Simulation summary

The (11-20) surface of trigonal MgRbSbBr6 (space group P312, #149) (film 10.6 angstroms in thickness) was studied in HSEsol, where its EA equals 3.58 eV.
The (100) surface of tetragonal NiRb2Cl5 (space group I4mm, #107) (film 10.5 angstroms in thickness) was studied in vdW-DF2, where its EA equals 6.09 eV.
Within DFT-PBEsol, the (100) surface of MgGaAs (space group C2) (14.8 Å film) is found to have an EA of 4.43 eV.
The (010) surface of orthorhombic BiAsS3 (space group Pnma, #62) (film 7.5 angstroms in thickness) was studied in DFT (LDA), where its EA equals 4.27 eV.
A sheet of epsilon-InSe (space group P-6m2) (3 layers) was studied in rev-vdW-DF2, where its EA equals 5.02 eV. Measurements on InSe (layered, R3m) find an electron affinity of 4.45 eV (few layers).
Within HISS, the (110) surface of AcSCl (space group F-43m) (17.2 Å film) is found to have an EA of 1.37 eV.
A two-dimensional crystal of rhombohedral Al2B4N5P (space group R3, #146) (1 layer thick) was studied in HSE06+D3 (remark: doubtful), where its EA equals 3.18 eV.
Within DFT-HSE06, the (110) surface of δ-lithium metaaluminate (film 8.2 angstroms in thickness) is found to have an EA of 1.57 eV.
The (110) surface of orthorhombic Bi3AgO4Br2 (space group Amm2, #38) (film 3.9 angstroms in thickness) was studied in vdW-DF2, where its EA equals 4.01 eV.
Within HISS, the (010) surface of monoclinic PtCoLa2O6 (space group P21/c, #14) (film 11.6 angstroms in thickness) is found to have an EA of 4.20 eV.
The (010) surface of orthorhombic TeO2 (tellurium(IV) oxide) (space group Fdd2, #43) (film 10.6 angstroms in thickness) was studied in DFT-PBEsol, where its EA equals 2.93 eV.
The (311) surface of cubic dimagnesium silicide (film 11.4 angstroms in thickness) was studied in rSCAN, where its EA equals 3.62 eV.
The (001) surface of low-cristobalite beryllium difluoride (film 5.0 angstroms in thickness) was studied in HSE12, where its EA equals 1.65 eV.
Within HISS, the (11-20) surface of rhombohedral SrSnO3 (strontium tin oxide) (space group R-3c, #167) (film 11.5 angstroms in thickness) is found to have an EA of 4.00 eV.
The (10-10) surface of trigonal RhKSe2 (space group P-3m1, #164) (film 13.2 angstroms in thickness) was studied in DFT-HSE06, where its EA equals 2.93 eV.
Within optPBE-vdW, a sheet of W2Mo3S9Se (remark: doubtful) is found to have an EA of 4.15 eV.